aluminum monoxycarbide (Al₂CO) in P6̄m2 | SevenNet-l3i5 (machine-learned potential) | volume 11 Å³/atom
rock salt hafnium carbide in Fm3̄m, under 15 GPa | MACE-MPA-0 (machine-learned potential) (remark: without LO-TO splitting) | highest zone-center phonon 436 cm-1
L21 Co₂MnTi | GGA-PBE | density 7.364 g/cm³ | mean distance to the nearest neighbour 2.528 Å | lattice constant a 5.839 Å | mean distance from the Ti site to its 8 nearest neighbours 2.528 Å
β-Ti₃Au, (001) in-plane biaxial strain of +1% | EAM (force field) | energy relative to the unstrained cell 2.389 meV/atom | mean in-plane stress, positive in tension 2.041 GPa
CuCo₅S₈ in F4̄3m | GGA-PBEsol | volume 14 Å³/atom
ZrSnSSe3, sheet, +3.6% uniaxial strain along a shortest lattice vector, other dimensions held | GGA-PBE | mean distance to the nearest neighbour 2.638 Å | height between the outermost atoms 3.230 Å | shortest distance from Zr to its first shell of neighbours 2.495 Å | longest distance from Zr to its first shell of neighbours 2.826 Å
Sn₂GeSe₃ in P3̄m1, (0001) in-plane biaxial strain of -2.25% | GGA-PBE | calculated band gap 0.0 eV
MgLiSn in F4̄3m | GGA-PBE (remark: without LO-TO splitting) | highest zone-center phonon 370 cm-1
1T-TiSe2 in P-3m1 | rVV10 | volume 22 Å³/atom [experimental value: volume = 21.80 Å³/atom (diffraction)]
TiCoNiSi₆ in P3m1 | DFT-LDA (remark: doubtful: it includes the strain energy of another functional's geometry) | formation energy -0.5 eV/atom
BaPbNb₂O₆ in P4mm, (001) in-plane biaxial strain of +2% | GGA-PBEsol | calculated band gap 0.0 eV
iridium (Ir), (111) in-plane biaxial strain of +0.75% | MEAM (force field) | volume 14 Å³/atom [experimental value: unstrained Ir (Fm-3m): volume = 14.15 Å³/atom (diffraction)]
ZnNiTe₂ in P3̄m1 | r²SCAN | calculated band gap 0.0 eV
zinc selenide (ZnSe), (001) in-plane biaxial strain of -2% | HSE06@PBE | calculated band gap 2.4 eV [experimental value: unstrained ZnSe (F-43m): band gap = 2.67 eV (300 K, direct)]
6H-silicon carbide in P6₃mc, (0001) in-plane biaxial strain of +1.5% | HSE06@PBE | calculated smallest direct gap 4.175 eV [experimental value: unstrained SiC (cubic, F-43m): smallest direct gap = 6.0 eV (300 K)]
ordered Hf₀.₂₅Zr₀.₂₅Ti₀.₅O₂ in Pmmm | GGA-PBE | volume 12 Å³/atom
LiCuTi₄S₈ in F4̄3m, +2% [111] uniaxial strain, lateral dimensions fixed | GGA-PBE | mean distance to the nearest neighbour 2.355 Å | shortest distance from Cu to its first shell of neighbours 2.290 Å | longest distance from Cu to its first shell of neighbours 2.300 Å
1T-hafnium disulfide in P3̄m1 | PET-MAD-S 1.6+D3(BJ) (machine-learned potential) (remark: without LO-TO splitting) | highest zone-center phonon 324 cm-1 [experimental value: highest zone-centre phonon = 338 cm⁻¹ (Raman at room temperature)]
RuNi₂Si in Fm3̄m | GGA-PBEsol | density of states within about 0.2 eV of the Fermi level 1.235 states/eV per atom | mean Fermi velocity 1.689 10⁵ m/s
Ti₂ZrS₃Se₃ in P3m1, uniaxial strain ε = +1.5% along [11̄00] | rev-vdW-DF2 | lattice constant a 3.569 Å | lattice constant c 17.57 Å | density 4.495 g/cm³ | mean distance to the nearest neighbour 2.532 Å | shortest distance from Zr to its first shell of neighbours 2.658 Å | longest distance from Zr to its first shell of neighbours 2.667 Å
CrTeO6 in P4mm, at 10 GPa | SCAN | calculated band gap 0.2 eV
MnCo₂B in Pnma | SCAN | density of states within about 0.4 eV of the Fermi level 0.502 states/eV per atom | spin polarisation near the Fermi level -33.14 % | largest spin moment on one atom 3.150 μB
Ag₃Cu₃Sn₂ in Pmm2, (001) in-plane biaxial strain of -2% | GGA-PBEsol | lattice constant a 4.396 Å | lattice constant b 5.688 Å | lattice constant c 5.118 Å | density 9.755 g/cm³ | mean distance to the nearest neighbour 2.715 Å | shortest distance from Ag to its first shell of neighbours 2.715 Å
In₃Ga₂Al₂P₇ in R3m, (101̄0) in-plane biaxial strain of +2.4% | GFN1-xTB (tight binding) | energy relative to the unstrained cell 10.49 meV/atom | mean in-plane stress, positive in tension 2.914 GPa
In₄Si₃O₁₂ in I4̄3d | r²SCAN (remark: doubtful: it includes the strain energy of another functional's geometry) | formation energy -2.2 eV/atom
Sr₃CrN₃ in P6₃/m, uniaxial strain ε = +1% along [0001] | SevenNet-l3i5 (machine-learned potential) | volume 21 Å³/atom
AlBN₂ in Pmm2 | rev-vdW-DF2 | lattice constant a 2.768 Å | lattice constant b 6.260 Å | lattice constant c 5.022 Å | density 2.511 g/cm³ | mean distance to the nearest neighbour 1.541 Å
ordered GaP₀.₅As₀.₅ in Cmm2, uniaxial strain ε = -3% along [100] | GGA-PBEsol | volume 21 Å³/atom
InBPAs in Pm | GGA-PBE (remark: doubtful) | density of states within about 0.2 eV of the Fermi level 0.044 states/eV per atom
ordered Hf₀.₄Zr₀.₆O₂ in C2/m | revTPSS (remark: doubtful: it includes the strain energy of another functional's geometry) | formation energy -3.5 eV/atom
Li₄NCl in R3̄m, (0001) in-plane biaxial strain of -1% | GGA-PBEsol | strain normal to the (0001) plane 0.425 %
TaVSe₂S₂, ultrathin sheet | GGA-PBEsol | calculated band gap 0.0 eV